As measured, SiC (51-layer polytype, R3m) has a volume of 10.34 Å³/atom (diffraction). 4H-SiC (P63mc starting geometry (form 1)) was studied in PBE+D3(BJ), where its average volume per atom equals 10.3 Å3/atom. TiNbSi2 (Immm) ((001) in-plane biaxial strain of +1%) was studied in DFT (PBEsol), where its average volume per atom equals 15.0 Å3/atom. In2AlAs3 (Pm) was studied in DFT (r2SCAN), where its hole eff. mass (directional harmonic avg.) equals 0.126 mₑ. Within AM05, B1 BaSe is found to have a hole eff. mass (directional harmonic avg.) of 0.476 mₑ. SnSi3 (P-3m1) was studied in GFN1-xTB (tight binding), where its average volume per atom equals 24.1 Å3/atom. Within SevenNet-l3i5 (machine-learned potential), CuGa5Se8 (F-43m) (on the lattice of CuAl5Se8) (remark: without LO-TO splitting) is found to have a maximum zone-center phonon frequency (no LO-TO splitting) of 253 cm^-1. MnCuCd2 (P4/mmm) (+2.4% biaxial strain in the (001) plane) was studied in DFT (PBE), where its electronic density of states near the Fermi level (within about 0.2 eV) equals 0.643 states/eV per atom, its degree of spin polarisation around E_F equals -53.78 %, its maximum spin magnetic moment on a single atom equals 3.725 Bohr magnetons and its mean biaxial stress (tension positive) equals 0.486 GPa. In experiments on SiO2 (P42/mnm) at ambient pressure, the optical gap is 8.75 eV (single crystal, 290 K, optical absorption threshold). Within HSE06@PBE, SiO2 (P4_12_12) (under an applied pressure of 5 GPa) is found to have a calculated E_g^dir of 7.683 eV. DyHf2Zr (Pmm2) (shear strain of +4.5% between the [010] and [100] directions) was studied in DFT (PBEsol), where its calculated band gap equals 0.00 eV. Se (Pmma) (+3% biaxial strain in the (001) plane, other dimensions held) was studied in r2SCAN+D4, where its electronic density of states near the Fermi level (within about 0.2 eV) equals 0.500 states/eV per atom and its mean carrier speed at the Fermi energy equals 9.516 10⁵ m/s. In the lab, YSi (Cmcm) shows a formation enthalpy of -135 kJ/mol (298 K). Within DFT (PBEsol), CrB-type YSi (Cmcm) is found to have a ΔE_f of -0.93 eV/atom. Within hybrid DFT (HSE06), Sr3Mn2O8 (R-3m) is found to have a calculated band gap of 3.22 eV. Within MACE-MPA-0 (machine-learned potential), Pb2ZrHfO6 (P4/mmm) (remark: without LO-TO splitting) is found to have a maximum zone-center phonon frequency (no LO-TO splitting) of 768 cm^-1. Within DFT (PBEsol), Fe3Au3O8 (R32) is found to have an electronic density of states near the Fermi level (within about 0.4 eV) of 0.600 states/eV per atom, a degree of spin polarisation around E_F of -56.50 % and a maximum spin magnetic moment on a single atom of 2.443 Bohr magnetons. Within PBE0, WS2 (P6_3/mmc) (uniaxial [11-20] strain of +2%) (remark: doubtful: it includes the strain energy of another functional's geometry) is found to have a strain-induced change in total energy of 6.322 meV/atom. SnSiO4 (Pnc2) was studied in GW (G0W0 from PBE), where its calculated E_g^dir equals 4.406 eV. Experiment gives InS (Pnnm) a formation enthalpy of -138.1 kJ/mol (298.15 K). Within PET-OMat-S (machine-learned potential), InS (P63/mmc) (started as wurtzite) (remark: doubtful: it includes the strain energy of another functional's geometry) is found to have a ΔE_f of -0.35 eV/atom. Within DFT (r2SCAN), TaNb3V2N6 (P3m1) ((0001) in-plane biaxial strain of +0.75%) is found to have a (0001) out-of-plane strain of -0.245 %. As measured, unstrained Cr2O3 (R-3c) has an ordered moment of 2.48 μB (for Cr, spherical neutron polarimetry). Within DFT (r2SCAN), corundum-type Cr2O3 ((0001) in-plane biaxial strain of -3%) is found to have a maximum spin magnetic moment on a single atom of 2.700 Bohr magnetons. Within r2SCAN+rVV10, MoReS4 (P-6m2) is found to have an electronic density of states near the Fermi level (within about 0.2 eV) of 0.603 states/eV per atom. YLuSi2O7 (C2) ((001) in-plane biaxial strain of +1.6%) was studied in DFT (PBE), where its lattice constant a equals 6.977 Å, its unit-cell edge length b equals 9.142 Å, its c lattice constant equals 4.703 Å, its density equals 4.898 g/cm3, its mean nearest-neighbour distance equals 1.757 Å and its minimum distance from O to its nearest neighbors equals 1.643 Å. Within DFT (PBEsol), W4Nb (I4/mmm) is found to have an electronic density of states near the Fermi level (within about 0.2 eV) of 0.350 states/eV per atom. In experiments on unstrained Be (P63/mmc), the volume is 8.11 Å³/atom (diffraction). Be (P6_3/mmc) ((0001) in-plane biaxial strain of -0.8%) was studied in DFT (PBEsol), where its average volume per atom equals 7.7 Å3/atom. When unstrained Cu (Fm-3m) is measured, the volume is 11.81 Å³/atom (diffraction). 4H-Cu (P63/mmc) (+1.5% uniaxial strain along [11-20]) was studied in EAM (force field), where its average volume per atom equals 12.1 Å3/atom. WMo2VS8 (P-6m2) was studied in PBE+D3(BJ), where its ΔE_f equals -0.99 eV/atom. Au2HgInSn (P-6m2) was studied in MACE-MPA-0 (machine-learned potential), where its bulk modulus K equals 55 GPa. Within DFT (r2SCAN), a two-dimensional (2D) nanosheet of TaSnSe2S2 (remark: doubtful: it includes the strain energy of another functional's geometry) is found to have a ΔE_f of -0.72 eV/atom. Au4GaPb (R3) was studied in WC (remark: doubtful: it includes the strain energy of another functional's geometry), where its ΔE_f equals 0.01 eV/atom. HfMoN2 (P-3m1) (-0.8% biaxial strain in the (11-20) plane) was studied in SevenNet-l3i5 (machine-learned potential), where its strain-induced change in total energy equals 2.136 meV/atom and its mean biaxial stress (tension positive) equals -3.774 GPa. LuYZrTa (Pmm2) ((001) in-plane biaxial strain of -2.25%) was studied in DFT (r2SCAN), where its electronic density of states near the Fermi level (within about 0.2 eV) equals 1.086 states/eV per atom, its mean carrier speed at the Fermi energy equals 2.552 10⁵ m/s, its strain-induced change in total energy equals 11.61 meV/atom and its mean biaxial stress (tension positive) equals -3.085 GPa. Within DFT (PBEsol), InAuS3 (Cc) ((001) in-plane biaxial strain of +1.5%) (remark: doubtful) is found to have a hole eff. mass (directional harmonic avg.) of 1.398 mₑ. LiGaO2 (Pna2_1) ((010) in-plane biaxial strain of -1%) was studied in PET-OMat-S (machine-learned potential), where its strain-induced change in total energy equals 1.110 meV/atom and its mean biaxial stress (tension positive) equals -1.599 GPa.